First-principles data

tetragonal SrPbP [P4/nmm] / HSE12s / average volume per atom 30.0 Å³ per atom
CoSi2 [Cmce] / PET-OMat-S (machine-learned potential) / average volume per atom 12.5 Å³ per atom; vs experiment: CoSi2 (Fm-3m): volume = 12.87 Å³/atom (diffraction)
D019 YAl3 / r²SCAN / average volume per atom 19.6 Å³ per atom
tetragonal Ba2LaTaO6 [I4/m] / r²SCAN / average volume per atom 16.2 Å³ per atom
tetragonal TaWRu6 [P4/mmm] / AM05 / average volume per atom 14.0 Å³ per atom
cubic Ba2OsInO6 [Fm-3m] / r²SCAN (remark: not the ground state) / average volume per atom 14.0 Å³ per atom
tetragonal TaTiSi [I4/mmm] / PBEsol (remark: doubtful: it relaxed to a cell whose proportions differ from the given one's by over 8%) / average volume per atom 15.3 Å³ per atom
trigonal Mg2Hg4STe5 [P3m1] / PET-OMAD-S (machine-learned potential) / average volume per atom 32.5 Å³ per atom
orthorhombic TaNb4Mo [Cmmm], uniaxial strain ε = -2% along [100] / PBEsol / average volume per atom 17.0 Å³ per atom
tetragonal KAg2SbSe4 [I-42m] / HSE06 / average volume per atom 29.8 Å³ per atom
delafossite AgGaO2 [R-3m] / PBEsol+D3(BJ) / average volume per atom 11.7 Å³ per atom; vs experiment: AgGaO2 (Pna21): volume = 13.59 Å³/atom (293 K, diffraction)
hexagonal ZrPtGe [P6_3mc] / TM / average volume per atom 17.5 Å³ per atom; vs experiment: ZrPtGe (Pnma): volume = 16.91 Å³/atom (295 K, diffraction)
rhombohedral Hf2V3Rh [R-3m] / OFR2 / average volume per atom 15.9 Å³ per atom
orthorhombic BTe [Fmm2] / HSE06+D3 / average volume per atom 21.2 Å³ per atom
orthorhombic In4NSb3 [Pmm2] / HSE06 / average volume per atom 28.9 Å³ per atom
rhombohedral CuSc2O [R3m], biaxially strained by -3% in the (0001) plane / PBEsol / average volume per atom 13.7 Å³ per atom
rock salt ZrC, uniaxial strain ε = +1% along [111] / r²SCAN / average volume per atom 13.1 Å³ per atom; vs experiment: unstrained ZrC (Fm-3m): volume = 12.98 Å³/atom (298 K, diffraction)
Nb2W [I4/mmm] / HISS / average volume per atom 17.1 Å³ per atom
tetragonal SrRuIrAs2 [I-4m2] / PBEsol / average volume per atom 19.5 Å³ per atom
hexagonal KCuSe [P6_3/mmc] / PET-MAD-S 1.6 (machine-learned potential) / average volume per atom 24.3 Å³ per atom; vs experiment: volume = 24.06 Å³/atom (diffraction)
orthorhombic Pt3Cu2Ge [Cmmm] / r²SCAN / average volume per atom 13.9 Å³ per atom
cubic perovskite CsMgCl3 [Pm-3m] / BLYP / average volume per atom 28.4 Å³ per atom
half-Heusler MgPtSb, biaxially strained by -0.5% in the (110) plane / r2SCAN-L / average volume per atom 20.9 Å³ per atom
orthorhombic Hf2PtPd [Amm2] / PBEsol / average volume per atom 18.2 Å³ per atom